Sc2InGaN4 (space group I4/mmm), +1.5% biaxial strain in the (001) plane by PBE → a-axis length 4.586 Å, unit-cell parameter c 8.914 Å, mass per unit volume 5.856 g cm⁻³, mean distance to the closest neighbouring atom 2.188 Å, shortest bond length from N to its first coordination sphere 2.099 Å, maximum first-shell N–neighbour separation r_max 2.358 Å
Mo₃C (space group Cmcm, orthorhombic), at 6 gigapascals by PBE → a-axis length 2.970 Å, unit-cell edge length b 9.241 Å, unit-cell parameter c 7.395 Å, mass per unit volume 9.811 g cm⁻³, mean distance to the closest neighbouring atom 2.212 Å, mean distance d_avg of the 2 nearest atoms from the Mo site 2.219 Å
ZrO2 (space group Pca21), -1% biaxial strain in the (001) plane by PBEsol → a-axis length 5.205 Å, unit-cell edge length b 5.004 Å, unit-cell parameter c 5.108 Å, mass per unit volume 6.151 g cm⁻³, mean distance to the closest neighbouring atom 2.060 Å, shortest bond length from Zr to its first coordination sphere 2.028 Å; vs measured: ZrO2 (Pca21): a = 5.26, b = 5.068, c = 5.077 Å (diffraction, on the paper's own axes); unstrained ZrO2 (baddeleyite, P21/c): density = 5.89 g/cm³ (specific gravity)
Ni₄As₃Bi (space group Pmm2, orthorhombic) by PBE → a-axis length 3.758 Å, unit-cell edge length b 5.131 Å, unit-cell parameter c 6.615 Å, mass per unit volume 8.704 g cm⁻³, mean distance to the closest neighbouring atom 2.459 Å, shortest bond length from As to its first coordination sphere 2.400 Å
GeSb₂S₂Te₂ (space group R3m, rhombohedral), +2% equibiaxial strain in (0001) by rev-vdW-DF2 → a-axis length 4.156 Å, unit-cell parameter c 38.57 Å, mass per unit volume 5.487 g cm⁻³, mean distance to the closest neighbouring atom 2.853 Å, shortest bond length from Te to its first coordination sphere 2.974 Å, maximum first-shell Te–neighbour separation r_max 3.292 Å
MnPdO₂ (space group P4/mmm, tetragonal) by PBE → a-axis length 3.144 Å, unit-cell parameter c 4.570 Å, mass per unit volume 7.107 g cm⁻³, mean distance to the closest neighbouring atom 2.223 Å
Ni₇PdGe₇Si (space group Pm, monoclinic), -1.6% equibiaxial strain in (001) by PBE → a-axis length 5.297 Å, unit-cell edge length b 3.452 Å, unit-cell parameter c 12.01 Å, mass per unit volume 7.968 g cm⁻³, mean distance to the closest neighbouring atom 2.355 Å, shortest bond length from Ni to its first coordination sphere 2.280 Å
Al₂Au₂Pr (space group P4/nmm, tetragonal) by PBEsol → a-axis length 4.370 Å, unit-cell parameter c 10.38 Å, mass per unit volume 9.866 g cm⁻³, mean distance to the closest neighbouring atom 2.685 Å, shortest bond length from Au to its first coordination sphere 2.479 Å, maximum first-shell Au–neighbour separation r_max 2.572 Å
ordered In₀.₇₅Ga₀.₂₅P (space group Cm, monoclinic), uniaxially strained by +1% along [001] by r2SCAN → a-axis length 15.20 Å, unit-cell edge length b 4.070 Å, unit-cell parameter c 7.150 Å, mass per unit volume 4.574 g cm⁻³, mean distance to the closest neighbouring atom 2.466 Å, shortest bond length from In to its first coordination sphere 2.518 Å
AlB3N4 (space group C2/m), at 4 GPa by r2SCAN+D3(BJ) → a-axis length 24.74 Å, unit-cell edge length b 2.588 Å, unit-cell parameter c 4.438 Å, mass per unit volume 2.700 g cm⁻³, mean distance to the closest neighbouring atom 1.488 Å, shortest bond length from B to its first coordination sphere 1.371 Å
SbVC₂ (space group R3m, rhombohedral) by PBE+D3(BJ) → a-axis length 3.272 Å, unit-cell parameter c 20.68 Å, mass per unit volume 5.113 g cm⁻³, mean distance to the closest neighbouring atom 1.997 Å
zinc-blende GaP (space group F-43m) by PBE → a-axis length 5.504 Å, mass per unit volume 4.012 g cm⁻³, mean distance to the closest neighbouring atom 2.383 Å, shortest bond length from P to its first coordination sphere 2.383 Å, maximum first-shell P–neighbour separation r_max 2.383 Å; vs measured: a = 5.451 Å (zincblende, 300 K), density = 4.138 g/cm³ (zinc blende)
TiSi (space group Cmmm, orthorhombic) by PBEsol → a-axis length 3.625 Å, unit-cell edge length b 4.116 Å, unit-cell parameter c 3.794 Å, mass per unit volume 4.456 g cm⁻³, mean distance to the closest neighbouring atom 2.624 Å; vs measured: TiSi (orthorhombic, Pnma): density = 4.34 g/cm³ (printed as specific gravity)
C15 ScAl2 (space group Fd-3m), -0.75% uniaxial strain along [111] by PBEsol → a-axis length 7.516 Å, mass per unit volume 3.096 g cm⁻³, mean distance to the closest neighbouring atom 2.800 Å, shortest bond length from Sc to its first coordination sphere 3.102 Å, maximum first-shell Sc–neighbour separation r_max 3.260 Å, average lateral strain 0.155 %; vs measured: unstrained ScAl2 (Cu2Mg type, Fd-3m): a = 7.58 Å; unstrained ScAl2 (Fd-3m): density = 3.017 g/cm³ (X-ray density)
InAl2Sb3 (space group P3m1) by PBEsol → a-axis length 4.415 Å, unit-cell parameter c 21.84 Å, mass per unit volume 4.812 g cm⁻³, mean distance to the closest neighbouring atom 2.688 Å
Ge₇S₂Se₅ (space group Immm, orthorhombic) by PBE → a-axis length 3.958 Å, unit-cell edge length b 5.603 Å, unit-cell parameter c 27.72 Å, mass per unit volume 5.226 g cm⁻³, mean distance to the closest neighbouring atom 2.769 Å
Ge₂ScGaS₅ (space group P3m1, trigonal), at 2 gigapascals by rev-vdW-DF2 → a-axis length 3.679 Å, unit-cell parameter c 14.74 Å, mass per unit volume 4.039 g cm⁻³, mean distance to the closest neighbouring atom 2.534 Å, shortest bond length from Sc to its first coordination sphere 2.471 Å, maximum first-shell Sc–neighbour separation r_max 2.691 Å
Ag5PS4I2 (space group Amm2), -1% biaxial strain in the (001) plane by PBEsol → a-axis length 7.360 Å, unit-cell edge length b 11.10 Å, unit-cell parameter c 6.735 Å, mass per unit volume 5.750 g cm⁻³, mean distance to the closest neighbouring atom 2.359 Å, shortest bond length from I to its first coordination sphere 2.791 Å
InSc₆N₇ (space group Immm, orthorhombic), at 9 gigapascals by LDA → a-axis length 3.124 Å, unit-cell edge length b 4.407 Å, unit-cell parameter c 21.78 Å, mass per unit volume 5.345 g cm⁻³, mean distance to the closest neighbouring atom 2.179 Å, shortest bond length from N to its first coordination sphere 2.152 Å
ordered InAs₀.₅Sb₀.₅ (space group C222, orthorhombic), uniaxially strained by -1% along [100] by PBE → a-axis length 3.152 Å, unit-cell edge length b 8.078 Å, unit-cell parameter c 8.094 Å, mass per unit volume 6.869 g cm⁻³, mean distance to the closest neighbouring atom 2.923 Å, shortest bond length from In to its first coordination sphere 2.879 Å
Ba2OTe (space group R-3m) by PBE → a-axis length 4.383 Å, unit-cell parameter c 22.49 Å, mass per unit volume 5.568 g cm⁻³, mean distance to the closest neighbouring atom 3.048 Å, shortest bond length from Te to its first coordination sphere 3.400 Å, maximum first-shell Te–neighbour separation r_max 3.400 Å
TaBiPb₂O₆ (space group Fm3̄m, cubic) by PBE → a-axis length 8.595 Å, mass per unit volume 9.419 g cm⁻³, mean distance to the closest neighbouring atom 2.233 Å
Sb2Te3, sheet by LDA → a-axis length 4.194 Å, unit-cell edge length b 10.36 Å, mean distance to the closest neighbouring atom 2.895 Å, z_max − z_min of the atomic positions 6.440 Å, shortest bond length from Sb to its first coordination sphere 2.832 Å, maximum first-shell Sb–neighbour separation r_max 3.273 Å
SnSi₄C₃Ge₂ (space group P3m1, trigonal) by PBEsol → a-axis length 3.464 Å, unit-cell parameter c 14.67 Å, mass per unit volume 4.491 g cm⁻³, mean distance to the closest neighbouring atom 2.009 Å, shortest bond length from Si to its first coordination sphere 1.868 Å, maximum first-shell Si–neighbour separation r_max 2.071 Å